## orthorhombic CePtSi₂ (Cmcm, #63)
r2SCAN results
maximum spin moment within an atomic sphere: 0.87 Bohr magnetons
lab value: ordered moment 0.45 μB (for Ce, averaged over a spin-density wave, at 0.3 K, by neutron diffraction, on a polycrystal)

## tetragonal MnCuAu₄ (P4/mmm, #123)
r2SCAN results
maximum spin moment within an atomic sphere: 4.17 Bohr magnetons

## tetragonal NbMnAu₂ (P4/mmm, #123)
r2SCAN results
maximum spin moment within an atomic sphere: 4.19 Bohr magnetons

## monoclinic Ca₂CoScO₆ (P2₁/c, #14)
r2SCAN+U results
maximum spin moment within an atomic sphere: 1.65 Bohr magnetons
energy difference E_non-AM − EAM between the most stable non-altermagnetic and altermagnetic orders: -1.6 meV per magnetic atom

## monoclinic ScTiSe₃ (C2/m, #12)
r2SCAN results
maximum spin moment within an atomic sphere: 0.72 Bohr magnetons

## monoclinic Sr₂NpHfO₆ (C2/m, #12)
r2SCAN+U results
maximum spin moment within an atomic sphere: 2.60 Bohr magnetons

## monoclinic LiSr₃IrO₆ (C2/c, #15)
r2SCAN results
maximum spin moment within an atomic sphere: 0.80 Bohr magnetons
energy difference E_non-AM − EAM between the most stable non-altermagnetic and altermagnetic orders: -5.0 meV per magnetic atom

## monoclinic ZnCoF₅ (C2/c, #15)
r2SCAN+U results
maximum spin moment within an atomic sphere: 3.10 Bohr magnetons
energy difference E_non-AM − EAM between the most stable non-altermagnetic and altermagnetic orders: -1.6 meV per magnetic atom

## monoclinic Ti₆Nb₂Bi (P2₁/m, #11)
r2SCAN results
maximum spin moment within an atomic sphere: 0.95 Bohr magnetons

## orthorhombic FrTlNiF₆ (Imma, #74)
r2SCAN+U results
maximum spin moment within an atomic sphere: 1.73 Bohr magnetons
average spin splitting within 1 eV below the valence band maximum: 0.017 eV
avg. spin splitting (CBM to CBM + 1 eV): 0.027 eV
energy difference E_non-AM − EAM between the most stable non-altermagnetic and altermagnetic orders: 0.8 meV per magnetic atom

## monoclinic Li₃Ca₂NpS₆ (C2/m, #12)
r2SCAN results
maximum spin moment within an atomic sphere: 2.37 Bohr magnetons

## rhombohedral K₃Bi₃PuS₈ (R-3m, #166)
r2SCAN+rVV10 results
maximum spin moment within an atomic sphere: 4.05 Bohr magnetons

## monoclinic Sc₂MnSi₂ (C2/m, #12)
r2SCAN results
maximum spin moment within an atomic sphere: 3.05 Bohr magnetons

## orthorhombic Na₃BaEu₂BiSb₂ (Amm2, #38)
r2SCAN+rVV10 results
maximum spin moment within an atomic sphere: 6.97 Bohr magnetons
energy difference E_non-AM − EAM between the most stable non-altermagnetic and altermagnetic orders: -2.0 meV per magnetic atom

## trigonal MgZnPdF₆ (P-31c, #163)
r2SCAN results
maximum spin moment within an atomic sphere: 1.46 Bohr magnetons
average spin splitting within 1 eV below the valence band maximum: 0.005 eV
avg. spin splitting (CBM to CBM + 1 eV): 0.004 eV
energy difference E_non-AM − EAM between the most stable non-altermagnetic and altermagnetic orders: 2.0 meV per magnetic atom

## orthorhombic CrPd₄Ag (Pmmm, #47)
r2SCAN results
maximum spin moment within an atomic sphere: 3.30 Bohr magnetons

## Co(VO)2(PO4)2·4H2O (P-1)
r2SCAN+U results
maximum spin moment within an atomic sphere: 2.62 Bohr magnetons

## triclinic KCu₂TiCl₈ (P-1, #2)
r2SCAN+U+rVV10 results
maximum spin moment within an atomic sphere: 0.32 Bohr magnetons

## monoclinic VO(SeO₄) (C2/c, #15)
r2SCAN results
maximum spin moment within an atomic sphere: 0.78 Bohr magnetons
energy difference E_non-AM − EAM between the most stable non-altermagnetic and altermagnetic orders: -2.7 meV per magnetic atom

## monoclinic CoV₂Se₄ (C2/m, #12)
r2SCAN results
maximum spin moment within an atomic sphere: 2.27 Bohr magnetons

## trigonal Y₂Se (P-3m1, #164)
r2SCAN+rVV10 results
maximum spin moment within an atomic sphere: 0.24 Bohr magnetons

## orthorhombic CrB
r2SCAN results
maximum spin moment within an atomic sphere: 0.59 Bohr magnetons

## hexagonal VMnSi (P-62m, #189)
r2SCAN results
maximum spin moment within an atomic sphere: 2.54 Bohr magnetons

## orthorhombic Mg₂FeRuGe₂ (Ibam, #72)
r2SCAN results
maximum spin moment within an atomic sphere: 2.60 Bohr magnetons